CdMg3S3Se (space group R3m) | r2SCAN meta-GGA | volume per atom: 24 Å³/atom
zinc monoselenide (space group P63/mmc) | r2SCAN meta-GGA | density of states within about 0.2 eV of the Fermi energy: 0.077 states/eV per atom | ΔE relative to the ZB phase: 334.7 meV per atom
TaZr4HfN6 (space group P3m1) | PET-MAD-S 1.6 (machine-learned potential) | lowest optical phonon frequency at Γ (imaginary shown as negative): 70.89 1/cm
AlZnSr4 (space group P4/mmm) | PET-OMat-S (machine-learned potential) (remark: without LO-TO splitting) | maximum zone-center phonon frequency (no LO-TO splitting): 169 1/cm
Ga3B2NSb4 (space group R3m) | DFT (PBEsol) | volume per atom: 20 Å³/atom
AgCs5Cl4 (space group I4/mmm), under uniaxial strain of +0.8% in the [001] direction | PBEsol+D3(BJ) | volume per atom: 40 Å³/atom
FeLaF6 (space group Fm-3m), +0.8% (110) biaxial strain | PBEsol+U | max. atomic spin moment ms: 4.521 μ_B
NbTiCN (space group P21/m) | r2SCAN meta-GGA | electron-phonon interaction constant lambda: 0.656 | electron mean free path λ (300 K): 4.352 nm
Au4La (space group I4/mmm) | r2SCAN meta-GGA | a-axis length: 6.650 angstrom | unit-cell edge length c: 4.916 angstrom | theoretical density: 14.16 g/cm^3 | mean nearest-neighbor separation: 2.775 angstrom
Cs2SrCaCl6 (space group Fm-3m) | r2SCAN meta-GGA (remark: doubtful) | hole effective mass mh* harmonically averaged over directions: 1.973 m0
GaPtSr (space group P-6m2) | DFT (PBEsol) | lowest optical phonon frequency at Γ (imaginary shown as negative): 78.75 1/cm | phonon-induced electrical resistivity parallel to the basal plane at room temperature: 18.88 μΩ-cm | 300 K lattice-scattering resistivity along c: 44.24 μΩ-cm | electron-phonon interaction constant lambda: 0.552 | electron mean free path λ (300 K): 5.727 nm
Sn2Ca3SrO8 (space group Pm) | HSE06 hybrid DFT | isotropic aggregate VS: 3.601 km s⁻¹ | Debye temperature derived from elastic moduli: 502.3 K
Sn2Cu3 (space group C2/m) | PET-OMAD-S (machine-learned potential) | volume per atom: 16 Å³/atom
B2PSb (space group R3m), external pressure of 12 GPa | CAM-B3LYP | computed direct band gap: 5.429 eV
33R-carborundum, +0.5% (11-20) biaxial strain | DFT (PBEsol) | lowest optical phonon frequency at Γ (imaginary shown as negative): 81.44 1/cm | mean electronic dielectric constant ε∞: 7.207 | mean long-wavelength refractive index: 2.685; vs expt.: unstrained SiC (F-43m): electronic permittivity = 6.52; unstrained SiC (phase not stated): refractive index = 2.654
LiLu2O3H (space group Immm), on the lattice of LiLa2O3H | DFT (PBEsol) | mean nearest-neighbor separation: 2.071 angstrom | average distance from the Lu site to its 9 nearest neighbors: 2.552 angstrom
SnKH (space group Ama2), -3% (001) biaxial strain | DFT-LDA (remark: doubtful: it relaxed to a cell whose proportions differ from the given one's by over 8%) | strain energy per atom: 6.242 meV per atom | mean biaxial stress (tension positive): -1.361 GPa
NaLiCdI4 (space group P2/m) | DFT (PBEsol) | isotropic aggregate VS: 1.371 km s⁻¹ | Debye temperature derived from elastic moduli: 141.6 K
TiZrAs (space group I4/mmm), external pressure of 5 GPa | PBEsol+DMFT | largest screened d-shell local moment in the paramagnetic phase: 0.175 μ_B | maximum instantaneous local moment of a d shell: 1.641 μ_B | quasiparticle mass renormalization: 1.175
Ti2YN3 (space group P-3m1) | HSE06 hybrid DFT | c33: 474.1 GPa | c44: 181.1 GPa | Poisson's ratio (Hill): 0.237 | polycrystalline P-wave velocity: 8.930 km s⁻¹ | isotropic aggregate VS: 5.243 km s⁻¹ | Debye temperature derived from elastic moduli: 784.2 K
BiNi2PO7 (space group Cm), lattice fixed to that of Ni2VPO7 | HSE06 hybrid DFT | lowest optical phonon frequency at Γ (imaginary shown as negative): 65.45 1/cm
AlB2-type scandium diboride, +1.6% (0001) biaxial strain | DFT (PBEsol) (remark: without LO-TO splitting) | maximum zone-center phonon frequency (no LO-TO splitting): 727 1/cm
CdHg2In3Sb3Te3 (space group Cm) | MACE-MPA-0 (machine-learned potential) | G_VRH: 14.40 GPa | Young's modulus (Voigt–Reuss–Hill average): 38.27 GPa | Poisson's ratio (Hill): 0.329 | polycrystalline P-wave velocity: 3.044 km s⁻¹ | isotropic aggregate VS: 1.538 km s⁻¹ | Debye temperature derived from elastic moduli: 154.8 K
CuAuK2S2 (space group C2/m) | HSE06 hybrid DFT | computed energy gap: 2.3 eV
InAl4Sb4As (space group Cm) | HSE06 hybrid DFT (remark: without LO-TO splitting) | maximum zone-center phonon frequency (no LO-TO splitting): 339 1/cm
yavapaiite-type SrGeP2O8 (space group C2/m), under uniaxial strain of +1% in the [010] direction | r2SCAN meta-GGA (remark: without LO-TO splitting) | maximum zone-center phonon frequency (no LO-TO splitting): 1205 1/cm
Ru6CrTi (space group P4/mmm) | DFT (PBEsol) | Debye temperature derived from elastic moduli: 510.4 K
CdMgK2P2 (space group P-4m2) | r2SCANh | computed direct band gap: 1.938 eV
Ru3Ta (space group P63/mmc) | HSE06 hybrid DFT | volume per atom: 14 Å³/atom
PNO (space group Cc), +3% (001) biaxial strain | vdW-DF3-opt2 | computed direct band gap: 5.507 eV
AgNi5 (space group Cmmm) | DFT (PBEsol) | total magnetic moment per atom: 0.5 μB/atom
hcp Ru (space group P63/mmc), -1.5% uniaxial strain along [0001] | N12 | density of states within about 0.2 eV of the Fermi energy: 0.820 states/eV per atom | mean Fermi velocity ⟨vF⟩: 6.372 10⁵ m/s | axial stress under uniaxial loading (tensile positive): -8.163 GPa